crystal & symmetry & experiment & theory & cell volume per atom [Å³ per atom] \\
\hline
avogadrite (potassium tetrafluoroborate) & - & volume = 13.90 Å³/atom (diffraction) & DFT (PBEsol) & 13.8 \\
Sc$_{2}$Au$_{6}$In & C2/m, monoclinic & - & MACE-MPA-0 (machine-learned potential) & 19.1 \\
Sr$_{2}$Ni$_{2}$As$_{2}$N & P$\bar{1}$, triclinic & - & MACE-MPA-0 (machine-learned potential) & 19.2 \\
TaV$_{4}$Mo$_{5}$ & P4/mmm, tetragonal & - & r2SCAN meta-GGA & 14.8 \\
Li$_{2}$BaMg$_{2}$Si$_{2}$ & R$\bar{3}$m, rhombohedral & volume = 22.52 Å³/atom (293 K, diffraction) & SevenNet-0 (machine-learned potential) & 22.5 \\
V$_{2}$Ru & Cmcm, orthorhombic & - & DFT (PBEsol) & 13.0 \\
Ca$_{6}$SeS$_{5}$ & C2/m, monoclinic & - & DFT (PBEsol) & 22.9 \\
MnPt2Ni4 & P-1 & - & MACE-MPA-0 (machine-learned potential) & 12.9 \\